AgMg₂Sc₂ (space group #139); r2SCAN+rVV10; volume per atom: 21.8 Å³ per atom
Ca2SiS4 (space group Pnma); HSE; calculated VBM–CBM gap: 4.25 eV
Al₂B₃Cd (space group #164); r²SCAN; shear modulus G: 44 GPa; tensile modulus: 114 GPa
Co12Zn4N3 (space group Im-3m); r²SCAN; shear modulus G: 103 GPa; tensile modulus: 266 GPa
CaGeHf₂O₇ (space group #63); r²SCAN; volume per atom: 11.3 Å³ per atom
As₂BaCo₈Ge₃Mn₃ (space group #115); r²SCAN; shear modulus G: 47 GPa; tensile modulus: 122 GPa
Ba₇Nb₂O₁₂(101) (space group #13); r²SCAN; surface energy per unit area: 0.75 J/m2
Sn5Se9 (space group R-3m); r2SCAN+rVV10; magnetic moment per atom: 0.00 μ_B/atom
GeHgO₅Si (space group #15); r²SCAN; magnetic moment per atom: 0.00 μ_B/atom
Mg3SbN (space group Pm-3m); r2SCANh; calculated smallest valence-to-conduction band separation at the same k-point: 1.77 eV; calculated fundamental gap including spin–orbit effects: 1.53 eV; density ρ: 4.25 g/cm^3; vs experiment: Mg3SbN (Pm-3m): smallest direct gap = 1.3 eV (film, 295 K, optical absorption onset)
Ga₅Os₂Si(100) (space group #58); r²SCAN; surface energy per unit area: 1.13 J/m2
Br₂Rb₂Se₃Ta₁₆Te₅ (space group #8); a learned potential, on a structure that the potential relaxed and DFT didn't; volume of the MLFF-optimized structure without DFT optimization: 22.98 Å³ per atom; formation energy from a machine-learning potential on its own relaxed structure without DFT relaxation: -0.575 eV/atom; machine-learned force field energy above the hull of competing phases (MLFF-optimised geometry, not optimised by DFT): 40 meV/atom
Ga₂MgRu (space group #225); r²SCAN; volume per atom: 14.8 Å³ per atom
Rb3Rh2I9 (space group R-3c); vdW-DF-cx; magnetic moment per atom: 0.00 μ_B/atom
(NH4)6Tl3Mg8RuF27 (space group P1), (101) surface; r²SCAN (remark: perhaps lowered by a distortion); surface energy per unit area: 0.66 J/m2
MgNSc₂ (space group #194); r²SCAN; max. atomic moment: 0.18 μB; saturation magnetisation μ_0M_s: 0.00 T; magnitude of the spin polarisation of the Fermi-level density of states: 0.00 %; energy of the lowest non-ferromagnetic order relative to the ferromagnetic state: -5 meV per magnetic atom
Ba₂IrNiO₆ (space group #156), neutral V_O, μ_O at the O-rich limit; r2SCAN+U; formation energy: 0.71 eV
AlB2-type vanadium diboride (space group #191), isolated Al solute atom; r²SCAN; E_sol(Al_B): 4.27 eV; heat of solution of aluminum on the boron sublattice at the solubility limit: 4.27 eV; misfit volume of substitutional aluminum on the boron sublattice: 10.8 Å³
InMo₈O₁₆Rb (space group #2); r²SCAN; shear modulus G: 41 GPa; tensile modulus: 105 GPa
Al₆O₁₂Sr₄Te sodalite; r²SCAN; magnetic moment per atom: 0.00 μ_B/atom
Be₈S₅Se₃ (space group #81); the study of doping limits (r2SCAN, against HSE06's band edges); n-type doping limit (E_CBM − E_F): 0.14 eV
columbite-type NiV2O6 (space group Pbcn); r2SCAN+U; density ρ: 4.81 g/cm^3; E_hull (compound itself excluded from the hull): 7 meV/atom
B₂Eu₂O₅ (space group #14); r²SCAN; volume per atom: 13.5 Å³ per atom
AlC₃₂Si₃₀V (space group #215); r2SCAN+rVV10; shear modulus G: 188 GPa; tensile modulus: 441 GPa
O₅₆Sc₁₆Si₁₅Sn (space group #167); r²SCAN; volume per atom: 9.3 Å³ per atom
LiCl·H₂O (space group #51); r2SCAN+rVV10; density ρ: 1.76 g/cm^3; cohesive energy per atom: 3.58 eV/atom; vs experiment: LiCl(H2O) (phase not stated): density = 1.78 g/cm³ (298 K)
In₃Se₄Tl (space group #97); r2SCAN+rVV10; volume per atom: 27.6 Å³ per atom
Ba₃HgPd₈(101̄4) (space group #160); r²SCAN; surface energy per unit area: 0.96 J/m2
α-molybdenum monoboride(114); r²SCAN; WF: 4.47 eV
AlGeSbO6 (space group P42nm); r²SCAN; r2SCAN high-frequency relative permittivity: 3.78
germanium(II) sulfide (space group #40), Hᵢ; the study of a defect (r2SCAN+rVV10, against HSE06's band edges); defect formation enthalpy at mid-gap E_F under the growth conditions most favourable to the defect: 0.96 eV
Al₂ScTa(101) (space group #139); r²SCAN; surface energy per unit area: 1.95 J/m2